Computed values

| crystal | symmetry | functional | remark | result | observed |
|---|---|---|---|---|---|
| Co6NiIr | Fm-3m | DFT-r2SCAN | - | largest atom-resolved magnetic moment 2.05 μ_B; magnetization 1.66 T; magnitude of the spin polarisation of the Fermi-level density of states 54 %; energy of the lowest non-ferromagnetic order relative to the ferromagnetic state 142 meV per magnetic atom | - |
| GdBiTe | I4/mmm | r2SCAN+rVV10 | - | largest atom-resolved magnetic moment 7.08 μ_B; magnetization 0.00 T; magnitude of the spin polarisation of the Fermi-level density of states 0.0 %; energy of the lowest non-ferromagnetic order relative to the ferromagnetic state -7 meV per magnetic atom | - |
| Cs$_4$CrSiP$_4$ | C2/m, No. 12 | r2SCAN+rVV10 | - | largest atom-resolved magnetic moment 1.94 μ_B; magnetization 0.00 T; energy of the lowest non-ferromagnetic order relative to the ferromagnetic state -20.3 meV per magnetic atom | - |
| TaMnB | Cmcm, No. 63 | DFT-r2SCAN | - | largest atom-resolved magnetic moment 3.31 μ_B; magnetization 0.00 T; magnitude of the spin polarisation of the Fermi-level density of states 0.0 %; energy of the lowest non-ferromagnetic order relative to the ferromagnetic state -45 meV per magnetic atom | - |
| Fe$_4$CoNi$_3$ | P4/mmm, No. 123 | DFT-r2SCAN | - | largest atom-resolved magnetic moment 2.99 μ_B; magnetization 2.00 T; magnitude of the spin polarisation of the Fermi-level density of states 68 %; energy of the lowest non-ferromagnetic order relative to the ferromagnetic state 76 meV per magnetic atom | - |
| ThPdAs | P63/mmc | DFT-r2SCAN | - | largest atom-resolved magnetic moment 0.11 μ_B; magnetization 0.06 T; magnitude of the spin polarisation of the Fermi-level density of states 22 %; energy of the lowest non-ferromagnetic order relative to the ferromagnetic state 5.2 meV per magnetic atom | - |
| Cr2SeS2 | C2/c | DFT-r2SCAN | the magnetic order is undecided | largest atom-resolved magnetic moment 2.74 μ_B; magnetization 0.19 T; energy of the lowest non-ferromagnetic order relative to the ferromagnetic state -6 meV per magnetic atom | - |
| Fe2Be | I4/mcm | DFT-PBE | - | largest atom-resolved magnetic moment 2.12 μ_B; magnetization 1.58 T; magnitude of the spin polarisation of the Fermi-level density of states 36 %; energy of the lowest non-ferromagnetic order relative to the ferromagnetic state 105 meV per magnetic atom | - |
| Rb$_3$Y$_2$CrO$_6$ | C2/m, No. 12 | DFT-r2SCAN | the magnetic order is undecided | largest atom-resolved magnetic moment 2.53 μ_B; magnetization 0.19 T; energy of the lowest non-ferromagnetic order relative to the ferromagnetic state 0.0 meV per magnetic atom | - |
| Cu$_{13}$Ti$_5$Se$_{16}$ | I$\bar{4}$2m, No. 121 | r2SCAN+rVV10 | the magnetic order is undecided | largest atom-resolved magnetic moment 0.88 μ_B; magnetization 0.02 T; magnitude of the spin polarisation of the Fermi-level density of states 100 %; energy of the lowest non-ferromagnetic order relative to the ferromagnetic state 0.0 meV per magnetic atom | - |
| Mn$_4$PdAu | P4/mmm, No. 123 | DFT-r2SCAN | - | largest atom-resolved magnetic moment 3.98 μ_B; magnetization 0.00 T; magnitude of the spin polarisation of the Fermi-level density of states 0.0 %; energy of the lowest non-ferromagnetic order relative to the ferromagnetic state -333.5 meV per magnetic atom | - |
| Tl$_2$TcI$_6$ | Fm$\bar{3}$m, No. 225 | r2SCAN+rVV10 | - | largest atom-resolved magnetic moment 2.29 μ_B; magnetization 0.00 T; energy of the lowest non-ferromagnetic order relative to the ferromagnetic state -22 meV per magnetic atom | - |
| TiF$_3$ | I4$_1$/a, No. 88 | r2SCAN+U | - | largest atom-resolved magnetic moment 0.72 μ_B; magnetization 0.15 T; energy of the lowest non-ferromagnetic order relative to the ferromagnetic state 3 meV per magnetic atom | - |
| LiMnVO$_5$ | P$\bar{6}$, No. 174 | r2SCAN+U | - | largest atom-resolved magnetic moment 2.55 μ_B; magnetization 0.00 T; energy of the lowest non-ferromagnetic order relative to the ferromagnetic state -47.5 meV per magnetic atom | - |
| NaCuFe$_2$Se$_4$ | Cm, No. 8 | r2SCAN+rVV10 | - | largest atom-resolved magnetic moment 3.39 μ_B; magnetization 0.00 T; energy of the lowest non-ferromagnetic order relative to the ferromagnetic state -398 meV per magnetic atom | - |
| MgMnO$_2$(OH)$_2$ | Fdd2, No. 43 | DFT-r2SCAN | - | largest atom-resolved magnetic moment 2.51 μ_B; magnetization 0.00 T; energy of the lowest non-ferromagnetic order relative to the ferromagnetic state -32 meV per magnetic atom | - |
| Li$_3$Fe$_2$O$_5$ | P1, No. 1 | r2SCAN+U | - | largest atom-resolved magnetic moment 3.92 μ_B; magnetization 0.00 T; energy of the lowest non-ferromagnetic order relative to the ferromagnetic state -59 meV per magnetic atom | - |
| Ni$_4$MnO$_5$ | C2/m, No. 12 | r2SCAN+U | - | largest atom-resolved magnetic moment 4.18 μ_B; magnetization 0.00 T; energy of the lowest non-ferromagnetic order relative to the ferromagnetic state -100 meV per magnetic atom | - |
| U$_2$Co$_2$Sn | P4/mbm, No. 127 | DFT-r2SCAN | - | largest atom-resolved magnetic moment 1.85 μ_B; magnetization 0.37 T; magnitude of the spin polarisation of the Fermi-level density of states 26 % | - |
| MnCr$_2$S$_4$ | Pm, No. 6 | DFT-r2SCAN | - | largest atom-resolved magnetic moment 4.23 μ_B; magnetization 0.79 T; energy of the lowest non-ferromagnetic order relative to the ferromagnetic state -6 meV per magnetic atom | MnCr2S4 (Fd-3m): ordered moment 4.7 μB (for Mn, at 4.2 K, by neutron diffraction); MnCr2S4 (spinel, Fd-3m): saturation moment per atom 0.186 μB (low temperature, canted Mn sublattice) |
| ScTiO$_3$ | R32, No. 155 | DFT-r2SCAN | the magnetic order is undecided | largest atom-resolved magnetic moment 0.63 μ_B; magnetization 0.21 T; energy of the lowest non-ferromagnetic order relative to the ferromagnetic state 2 meV per magnetic atom | - |
| Ba$_6$Cr$_5$SiO$_{16}$ | Pmn2$_1$, No. 31 | r2SCAN+U | - | largest atom-resolved magnetic moment 2.37 μ_B; magnetization 0.00 T; energy of the lowest non-ferromagnetic order relative to the ferromagnetic state -82 meV per magnetic atom | - |
| NiCoMnF$_6$ | P4$_2$nm, No. 102 | r2SCAN+U | - | largest atom-resolved magnetic moment 4.24 μ_B; magnetization 0.00 T; energy of the lowest non-ferromagnetic order relative to the ferromagnetic state -22 meV per magnetic atom | - |
| NiBO3 | R-3 | r2SCAN+U | - | largest atom-resolved magnetic moment 1.62 μ_B; magnetization 0.28 T; energy of the lowest non-ferromagnetic order relative to the ferromagnetic state 17.4 meV per magnetic atom | - |